{"formula": "α-Ta5Si3", "sg": "I4/mcm", "xc": "r²SCAN, intrinsic part, bands filled at 300 K", "r2SCAN SHC [ħ/e S/cm]": -848, "r2SCAN spin Hall conductivity with spin polarization parallel to the spin current [ħ/e S/cm]": 16}
{"formula": "NdNi2Sb2", "sg": "P4/nmm", "xc": "DFT-r2SCAN", "mass density [g cm⁻³]": 8.49, "decomposition energy ΔEd (compound minus competing phases) [meV atom⁻¹]": -1, "DOS(EF) [per eV per atom]": 0.41}
{"formula": "ordered Hf0.5Ti0.5N", "sg": "P63/mmc", "xc": "DFT-r2SCAN", "volume [A^3/atom]": 10.7}
{"formula": "orthorhombic perovskite LaVO3(100) surface", "xc": "DFT-r2SCAN", "γ_surf [J/m2]": 1.40}
{"formula": "L12 Fe3Ga(110) surface", "xc": "DFT-r2SCAN", "γ_surf [J/m2]": 2.28}
{"formula": "FeCo2", "sg": "I4/mmm", "xc": "DFT-r2SCAN", "mass density [g cm⁻³]": 8.55, "decomposition energy ΔEd (compound minus competing phases) [meV atom⁻¹]": 7, "atomisation energy per atom [eV atom⁻¹]": 4.85, "DOS(EF) [per eV per atom]": 0.62}
{"formula": "BaGe7N10", "sg": "Pc", "xc": "DFT-PBEsol", "formation energy from the elements [eV atom⁻¹]": -0.26}
{"formula": "MgHg2ZnSe4", "sg": "I-4", "xc": "r²SCAN+rVV10", "total magnetic moment per atom [μB/atom]": 0.00}
{"formula": "chalcopyrite LiGaTe2", "sg": "I-42d", "xc": "a model fitted to full electron-phonon transport (PBEsol, on bands fitted to HSE06's, with spin-orbit coupling)", "maximum n-type power factor (direction-averaged, from a model fitted to full matrix elements) [μW/(cm K²)]": 4.6}
{"formula": "GaTa4Te6Se2", "sg": "Imm2", "xc": "r²SCAN+rVV10", "remark": "the magnetic order is undecided", "total magnetic moment per atom [μB/atom]": 0.08}
{"formula": "Y3AlO6", "sg": "Cmc21", "xc": "r²SCAN, of the electrons alone, at long wavelengths", "birefringence": 0.021, "optical index n": 1.919}
{"formula": "SrIn2Se4(131) surface", "sg": "Fddd", "xc": "r²SCAN+rVV10", "γ_surf [J/m2]": 0.54}
{"formula": "CsAg3Te2", "sg": "C2/m", "xc": "r²SCAN+rVV10", "formation energy from the elements [eV atom⁻¹]": -0.48}
{"formula": "Ca2LaZn(001) surface", "sg": "Cmcm", "xc": "r²SCAN+rVV10", "γ_surf [J/m2]": 0.70}
{"formula": "YZnAsO", "sg": "P4/nmm", "xc": "r²SCAN+rVV10", "mass density [g cm⁻³]": 6.00, "decomposition energy ΔEd (compound minus competing phases) [meV atom⁻¹]": -39, "atomisation energy per atom [eV atom⁻¹]": 5.05}
{"formula": "B2 RuAl", "xc": "phonons alone in r²SCAN, at 300 K", "electronic mean free path ℓ at T = 300 K from r²SCAN, with any spin–orbit coupling correction included [nm]": 8.8, "intrinsic (phonon-limited) resistivity ρe-ph at T = 300 K (r²SCAN plus SOC correction, if any) [uOhm cm]": 6.77}
{"formula": "CaV2O6", "sg": "C2/m", "xc": "DFT-HSE06", "lattice contribution to the a-axis thermal conductivity at 300 K (HSE06 + BTE) [W m-1 K-1]": 2.01, "HSE06-BTE κl ∥ b at 300 K [W m-1 K-1]": 5.83, "lattice thermal conductivity along the c axis at 300 K (BTE, HSE06) [W m-1 K-1]": 3.08, "phonon mean free path at which the normalized cumulative κL reaches 0.5 (BTE with HSE06, T = 300 K) [nm]": 4.5, "direction-averaged LTC in the isotopically pure limit at 300 K (phonon BTE at the HSE06 level) [W m-1 K-1]": 3.60, "τ_4ph⁻¹/τ_tot⁻¹ for heat-carrying phonons at T = 300 K (HSE06, Boltzmann equation) [%]": 28.4}
{"formula": "ZnSnF4", "sg": "Cmc21", "xc": "r²SCAN+rVV10", "volume [A^3/atom]": 13.9}
{"formula": "Pd3Se4", "sg": "R-3m", "xc": "phonons alone in r²SCAN, at 300 K", "electronic mean free path ℓ at T = 300 K from r²SCAN, with any spin–orbit coupling correction included [nm]": 7.9, "intrinsic (phonon-limited) resistivity ρe-ph at T = 300 K (r²SCAN plus SOC correction, if any) [uOhm cm]": 23.15}
{"formula": "Ti2Ta2In", "sg": "I4/mmm", "xc": "DFT-r2SCAN", "incompressibility [GPa]": 137}
{"formula": "Sc2ZnSi2", "sg": "C2/m", "case": "(001) surface", "xc": "DFT-r2SCAN", "work function Φ [eV]": 4.72}
{"formula": "stannite Cu2CdGeSe4", "sg": "I-42m", "xc": "DFT-r2SCAN", "incompressibility [GPa]": 64}
{"formula": "stannite CuZn2InS4", "sg": "I-42m", "xc": "DFT-HSE06", "calculated lowest direct bandgap [eV]": 2.05}
{"formula": "Ta5Mo4Fe", "sg": "P4/mmm", "xc": "DFT-r2SCAN", "remark": "the magnetic order is undecided", "total magnetic moment per atom [μB/atom]": 0.00}
{"formula": "Y4Al2O", "sg": "I4/mmm", "xc": "DFT-r2SCAN", "300 K resistivity of 8-nm-wide square nanowires from r2SCAN, corrected for spin-orbit interaction where applicable [uOhm cm]": 146.4, "electron momentum relaxation time at 300 K (Drude model) [fs]": 17.0, "r2SCAN Ziman electron-phonon resistivity at 77 K, SOC-corrected where applicable [uOhm cm]": 20.07, "plasma energy ħω_p (r2SCAN) [eV]": 1.60, "r2SCAN phonon-limited temperature coefficient of resistivity α at 300 K with any correction for spin-orbit coupling [% per K]": 0.357, "r2SCAN electrical resistivity anisotropy ratio (max/min, including any SOC correction)": 1.54}
{"formula": "Sc5HfN4", "sg": "C2/m", "xc": "DFT-r2SCAN", "volume [A^3/atom]": 14.0}
{"formula": "SrZn7O8", "sg": "P3m1", "case": "gap: HSE06, wavelength: 532, thickness: 500", "xc": "r²SCAN with independent particles and HSE06's gap", "polarization anisotropy of the absorption onset [eV]": 0.03, "absorption coefficient at 532 nm [per μm]": 0.00, "theoretical maximum solar cell efficiency for a film 500 nm thick [%]": 8.9, "electronic contribution to the relative permittivity at the independent-particle level": 3.75}
{"formula": "Na2HgSiTe4", "sg": "I-42m", "xc": "DFT-HSE06", "calculated Eg [eV]": 0.95}
{"formula": "wadeite-type Rb2ZrSi3O9", "xc": "DFT-r2SCAN", "total magnetic moment per atom [μB/atom]": 0.00}
{"formula": "ordered ZnTe0.5S0.5", "sg": "I-42d", "case": "temperature: 300", "xc": "Boltzmann equation in r²SCAN", "isotropic average of the lattice thermal conductivity tensor at 300 K (Boltzmann transport, r2SCAN meta-GGA) [W m-1 K-1]": 14.32, "lowest principal lattice thermal conductivity at 300 K from the phonon Boltzmann equation with r2SCAN force constants [W m-1 K-1]": 14.18, "ratio of κL in the most conductive direction to that in the least conductive at 300 K (Boltzmann transport, r²SCAN)": 1.03, "mean ratio of phonon line width to phonon frequency at 300 K (DFT-BTE, r2SCAN) [%]": 1.52, "off-diagonal fraction κOD/κL at 300 K (BTE, r2SCAN) [%]": 0.95}
{"formula": "ordered In0.5Al0.5P", "sg": "P-4m2", "xc": "DD-RSH-CAM with spin-orbit coupling", "calculated Eg [eV]": 2.33, "measured": "In0.5Al0.5P (zincblende random alloy, F-43m): smallest direct gap = 2.6 eV (film, low-temperature optical absorption)"}
{"formula": "ordered Sn0.75Ge0.25O2", "sg": "P3221", "case": "gap: HSE06", "xc": "MPB, on r²SCAN with the gap of HSE06", "lower wavelength bound of a waveguide's anomalous-dispersion regime [nm]": 812}